DFT results

(100)-oriented Ba5Sn2O9 surface (C2/m) / r2SCAN / surface energy γ 0.7 J/m^2
Ac3MgIr (Cmcm) / r2SCAN+rVV10 / bulk elastic modulus 31 GPa
Lu2Cu2O5 (Pna2_1) / r2SCAN+U+rVV10 / bulk elastic modulus 140 GPa
Bi2Mn(TeO6)(SeO4)2 (P-31c) / HSE06 / calculated band gap 3.0 eV
RbIn9As8Te2 (I-4m2) / HSE06 / calculated band gap 0.5 eV
Zr2As (Pnnm), no spin / r2SCAN+rVV10 / mean atomic volume 20 Å^3/atom
AlWO4 (P2_1/c) / r2SCAN+U / mean atomic volume 10 Å^3/atom [measured: AlWO4 (C2/m): volume 9.78 Å³/atom (diffraction)]
Li2Nb3O6H (P-6m2) / HSE06 / calculated band gap 2.3 eV
Cs6Br7 (P2/m) / r2SCAN+rVV10 / shear elastic modulus 8 GPa / elastic modulus (E) 21 GPa
(111)-oriented Cr3BO6 surface (Pnma) / r2SCAN (remark: may be polar) / surface energy γ 1.8 J/m^2
LaSc4S6 (Cmcm) / r2SCAN / elongation of the Wulff shape 1.1 / flatness of the Wulff polyhedron 1.03 / percentage of total facet area from the dominant form in the equilibrium morphology 38 % / area-weighted mean surface energy from the Wulff construction 0.74 J/m^2 / formation energy of a 5-nanometer particle -2.126 eV per atom / sphericity of the equilibrium crystal shape 0.90
(11-20)-oriented Ta2Co3Al surface (P6_3/mmc) / r2SCAN / surface energy γ 2.7 J/m^2
NaOH·H2O (Pca21) / r2SCAN+rVV10 / mean atomic volume 9 Å^3/atom
(321)-oriented Ta24Os5Ir3 surface (Im-3) / PBEsol / surface energy γ 3.3 J/m^2
Ba4Nb2O9 (P6_3/m) / r2SCAN / bulk elastic modulus 81 GPa
(101)-oriented LiTa3Os4 surface (I4/mmm) / r2SCAN / surface energy γ 3.2 J/m^2
Tc5FeRh2 (Amm2) / r2SCAN / E_f -0.1 eV per atom
HfNbB2 (Cmcm) / r2SCAN / volumetric mass density 9.72 g/cm³ / E_hull (compound itself excluded from the hull) 86 meV atom⁻¹ / cohesive energy 7.04 eV per atom / D(EF) 0.31 per eV per atom
Ir3Si (I4/mcm) / PBEsol / volumetric mass density 18.48 g/cm³ / E_hull (compound itself excluded from the hull) -2 meV atom⁻¹ / D(EF) 0.58 per eV per atom [measured: density 18.52 g/cm³ (SeTl type)]
delafossite copper(I) gallium oxide (R-3m) / r2SCAN+rVV10 / volumetric mass density 6.36 g/cm³ / E_hull (compound itself excluded from the hull) -10 meV atom⁻¹ / cohesive energy 4.77 eV per atom [measured: density 6.034 g/cm³ (X-ray)]
(102)-oriented Rb3CuO2 surface (P4_12_12) / r2SCAN+rVV10 (remark: about 0.5 eV less on a face of like energy) / IE (semilocal DFT) 1.90 eV / EA (semi-local DFT) 0.03 eV
YSc3S6 (Ia-3) / r2SCAN / mean atomic volume 22 Å^3/atom
Cu2NiFeS4 (P-42m) / HSE06 / calculated band gap 0.4 eV
La3InO6 (Cmc2_1) / r2SCAN+rVV10 / EST (hole) 0.46 eV / STH level depth 1.56 eV
Mg5Cr7O16 (C222_1) / r2SCAN+U / mean atomic volume 10 Å^3/atom
NaLi3CdGe2TeSe6 (Cc) / r2SCAN+rVV10 / magnetization M 0.0 μB/atom
(11-22)-oriented YNi3Cu2 surface (P6/mmm), no spin / r2SCAN / work function φ 4.1 eV
K2ScCuP2 (P-4m2) / r2SCAN+rVV10 / shear elastic modulus 22 GPa / elastic modulus (E) 55 GPa
Ca2HfZr2C3O2 (I4/mmm) / r2SCAN / shear elastic modulus 131 GPa / elastic modulus (E) 312 GPa
Ni9BC4N (P3m1), (0001) surface / r2SCAN / surface energy γ 0.1 J/m^2
MgZn4S5 (Pmn21) / r2SCAN / volumetric mass density 3.80 g/cm³ / E_hull (compound itself excluded from the hull) 44 meV atom⁻¹ / cohesive energy 3.31 eV per atom
(310)-oriented ordered MgSe0.75S0.25 surface (Pm-3m) / r2SCAN+rVV10 / surface energy γ 0.7 J/m^2